Formula & Symmetry & Case & Functional & Remark & Result & experiment \\
\hline
W5MoN6 & P-6m2 & +1.5% biaxial strain in the (0001) plane & GGA-PBE & - & cell volume per atom 10.6 A^3/atom & - \\
intermetallic Ag$_{3}$Cu$_{3}$Sn$_{2}$ & Pm, #6 & uniaxial strain ∥ [001]: +1.6%, transverse dimensions constant & GGA-PBEsol & - & mean nearest-neighbor separation 2.749 angstrom; shortest Sn nearest-neighbour distance 2.761 angstrom; d$_{max}$ from Sn to its first coordination shell 3.074 angstrom & - \\
trigonal Te & P3$_{1}$21, #152 & +1.5% axial strain in the [1$\bar{1}$00] direction & PET-OMAD-S (machine-learned potential) & - & cell volume per atom 31.9 A^3/atom & unstrained Te (P3121): volume = 33.99 Å³/atom (diffraction) \\
Ge5SiN8 & R-3m & - & PET-MAD-S 1.6+D3(BJ) (machine-learned potential) & - & isotropic shear modulus μ (Hill approximation) 185.2 GPa; E$_{VRH}$ 446.2 GPa; C$_{11}$ 543.7 GPa; C$_{12}$ 133.1 GPa; C$_{13}$ 83.48 GPa; C$_{33}$ 579.8 GPa & - \\
TaNbV$_{2}$O$_{10}$ (tantalum niobium vanadium oxide) & Pm, #6 & +1% axial strain in the [010] direction & GGA-PBE & - & cell volume per atom 13.4 A^3/atom & - \\
MgCuSe$_{2}$ (magnesium copper selenide) & Pmn2$_{1}$, #31 & - & PET-OMat-S (machine-learned potential) & without LO-TO splitting & top zone-centre optical mode 276 1/cm & - \\
WMoN$_{2}$ (tungsten molybdenum nitride) & P$\bar{3}$m1, #164 & in the unit cell of TaMoN$_{2}$ & GGA-PBEsol & - & mean nearest-neighbor separation 2.187 angstrom; average distance from the W site to its 6 nearest neighbors 2.184 angstrom & - \\
intermetallic Co$_{6}$Pd & P$\bar{3}$m1, #164 & - & DFT-LDA & - & magnetic moment 1.39 μB per atom & - \\
high quartz (SiO$_{2}$) & - & -1.2% axial strain in the [1$\bar{1}$00] direction & SevenNet-0 (machine-learned potential) & - & cell volume per atom 14.0 A^3/atom & unstrained SiO2 (P6222): volume = 13.23 Å³/atom (diffraction) \\
Cr$_{3}$Si (chromium silicide) & Fm$\bar{3}$m, #225 & (110) plane strained biaxially by +1% & MS2 & doubtful & magnetic moment 0.50 μB per atom & - \\
InGaO$_{3}$ (indium gallium oxide) & C2/m, #12 & - & DFT-LDA & doubtful: it includes the strain energy of another functional's geometry & formation enthalpy -1.87 eV per atom & - \\
Li4CSe6O & P31m & - & GGA-PBE & - & cell volume per atom 18.7 A^3/atom & - \\
CoZnTe$_{2}$ (cobalt zinc telluride) & P$\bar{4}$m2, #115 & +3% biaxial strain in (001), no Poisson relaxation & BLYP & - & calculated band gap E$_{g}$ 0.27 eV & - \\
Ta$_{2}$O$_{5}$ (tantalum oxide) & Pmm2, #25 & - & WC & doubtful: it includes the strain energy of another functional's geometry & formation enthalpy -2.82 eV per atom & Ta2O5 (β): formation enthalpy = -489 kcal/mol (powder, 298.15 K, combustion bomb calorimetry) \\
WZ InP & - & (0001) plane strained biaxially by +1% & GGA-PBEsol & - & calculated band gap E$_{g}$ 0.62 eV & InP (P63mc): band gap = 1.42 eV (nanostructure, 300 K, photoluminescence) \\
HfZrTaN3 & P3m1 & at 10 GPa & GGA-PBE & - & dilatation ΔV/V -3.312 % & - \\